Calculated properties

YSc2N3 (space group P-3m1, #164), +1.6% uniaxial strain along [1-100], other dimensions held; DFT (PBE) (remark: without LO-TO splitting); highest-frequency Γ mode without LO–TO splitting 590 cm^-1
Ca3Zr3Sn2C2 (space group P-4m2), +0.5% biaxial strain in the (100) plane; DFT (PBE); volume 22 Å³/atom
LuAlO3 (space group R3m); SevenNet-0 (machine-learned potential); K0 184 GPa
molybdenum trisulfide, freestanding sheet; HSE06 hybrid DFT; electron affinity χ 5.6 eV
WTeCrO9 (space group P3m1, #156); DFT (PBEsol) (remark: doubtful: it includes the strain energy of another functional's geometry); ΔEf -1.2 eV/atom
lithium aluminum disulfide (space group R3m, #160), on the lattice of LiAlSe2; LAK; conduction-band effective mass 0.30 m₀
Sr3Ru2SnO9 (space group P4/mmm, #123); MACE-MPA-0 (machine-learned potential); elastic stiffness c44 68.24 GPa; polycrystalline Poisson's ratio ν (Hill average) 0.309; longitudinal sound velocity vl (polycrystalline) 6.361 km/s; aggregate shear-wave velocity VS 3.341 km/s; Debye temperature ΘD from the average sound velocity 472.3 K
YIn2N3 (space group C2/c, #15); r2SCAN meta-GGA; shortest Y nearest-neighbour distance 2.363 Å; longest Y–neighbour distance in the first coordination sphere 2.442 Å
Ag2CuAl (space group P3m1, #156), +1.6% uniaxial strain along [11-20]; PBE+D3 (remark: doubtful); ⟨vF⟩ 9.255 10⁵ m/s
KCaCO3F (space group P-6m2, #187), -3.6% biaxial strain in the (0001) plane, other dimensions held; WC; theoretical band gap 4.7 eV
Li2PBiO6 (space group R3, #146); DFT (PBEsol); theoretical min. direct gap 1.621 eV
cesium selenide (space group P63/mmc, #194); PBE+D3; ΔEf -1.1 eV/atom
W3Mo5N8 (space group Cm, #8), -2% biaxial strain in the (001) plane; r2SCAN meta-GGA; density of states N(E) averaged over approximately EF ± 0.4 eV 0.377 states/eV per atom; E_strain 15.24 meV atom⁻¹; ⟨σ∥⟩ (tension positive) -11.61 GPa
FePtPdNi (space group Pmmm, #47), +1.2% biaxial strain in the (100) plane; PET-OMat-S (machine-learned potential); volume 14 Å³/atom
SiGe (space group P21/m), -1% biaxial strain in the (001) plane; MACE-MPA-0 (machine-learned potential); E_strain 2.281 meV atom⁻¹; ⟨σ∥⟩ (tension positive) -1.700 GPa
SnWS2Se2 (space group P3m1, #156); PBE+D3(BJ); volume 21 Å³/atom
Rh2Ni3Al10 (space group P4/mmm, #123), +4.5% biaxial strain in the (001) plane, other dimensions held; DFT (PBEsol); average nearest-neighbor distance 2.546 Å; shortest Ni nearest-neighbour distance 2.523 Å; longest Ni–neighbour distance in the first coordination sphere 2.709 Å
rock-salt strontium sulfide; DFT (PBE); GH 32.81 GPa; isotropic Young's modulus in the Voigt–Reuss–Hill (VRH) scheme 80.12 GPa; elastic stiffness c11 106.8 GPa; elastic stiffness c12 18.38 GPa; elastic stiffness c44 26.83 GPa
indium nitride; PBE+D3(BJ); volume 16 Å³/atom; vs expt.: volume 15.39 Å³/atom (diffraction)
MoNbN2 (space group P4/mmm, #123), on the lattice of HfNbN2; RPBE; net magnetization 0.0 μB per atom
lithium sulfate (space group Cmcm, #63); DFT (PBEsol); volume 10 Å³/atom; vs expt.: Li2SO4 (P21/c): volume 11.70 Å³/atom (diffraction)
Sr2CaZr2O7 (space group I4mm, #107); rigid-ion Morse (force field); volume 15 Å³/atom
M'-LuTaO4 (space group P2/c), -1% uniaxial strain along [010]; DFT (PBEsol); conduction-band effective mass 1.86 m₀
tin(II) bromide (space group P-3m1, #164), on the lattice of NiBr2; LAK; theoretical band gap 0.2 eV; vs expt.: unstrained SnBr2 (Pnma): band gap 3.5 eV (single crystal, 300 K, optical absorption)